Within DFT (LDA), rhombohedral bismuth selenide (+3% biaxial strain in the (0001) plane) is found to have a V/N of 28.0 A^3/atom. Measurements on unstrained Bi2Se3 (R-3m) find a volume of 28.38 Å³/atom (diffraction).
ordered Ga0.75Al0.25N in P-43m (+3% biaxial strain in the (110) plane) was studied in DFT-PBE, where its V/N equals 12.3 A^3/atom.
Within DFT-PBE, calcium magnesium silicide (CaMgSi) in Pnma (+0.8% uniaxial strain along [001]) (remark: without LO-TO splitting) is found to have a highest phonon wavenumber at q = 0 (without LO–TO splitting) of 285 cm-1.
NbIr6Ge6 (niobium iridium germanide) in P6/mmm was studied in DFT-r2SCAN, where its electronic density of states near the Fermi level (within about 0.4 eV) equals 0.367 states/eV per atom.
Within PET-OMAD-S (machine-learned potential), Be2Hf2AlSb (beryllium hafnium aluminum antimonide) in P-6m2 is found to have a GH of 62.59 GPa, an isotropic Young's modulus in the Voigt–Reuss–Hill (VRH) scheme of 158.2 GPa, a c11 of 196.7 GPa, a c12 of 72.72 GPa, a c13 of 88.38 GPa and a c33 of 129.2 GPa.
Ga4NP3 in P-4m2 was studied in DFT-PBE (remark: without LO-TO splitting), where its highest phonon wavenumber at q = 0 (without LO–TO splitting) equals 455 cm-1.
Within DFT-r2SCAN, barium iron tantalate (Ba2FeTaO6) in P4/mmm (remark: doubtful: it includes the strain energy of another functional's geometry) is found to have an E_f of -2.85 eV atom⁻¹.
ordered SrHf0.5Zr0.5O3 in Amm2 was studied in HSEsol, where its calculated minimum direct energy gap equals 5.382 eV.
Within DFT-r2SCAN, C40 chromium disilicide in P6222 (remark: without LO-TO splitting) is found to have a highest phonon wavenumber at q = 0 (without LO–TO splitting) of 491 cm-1. Measurements on it find a highest zone-centre phonon of 456 cm⁻¹ (single crystal, 295 K, circularly polarised Raman).
Ba3Pb3P4S16 in C2/m (on the lattice of Ba3Pb3V4S16) was studied in DFT-PBEsol, where its average distance from each atom to its closest neighbor equals 2.259 angstrom and its P-site bond length averaged over the 4 nearest neighbours equals 2.056 angstrom.
Within GLLB-SC, Ba2ZrPbO6 in P4/mmm (+1.5% uniaxial strain along [001]) is found to have a calculated minimum direct energy gap of 1.841 eV.
Within PET-OMAD-S (machine-learned potential), ScAlIn2O6 in R3 (-1.2% biaxial strain in the (10-10) plane) is found to have a V/N of 11.1 A^3/atom.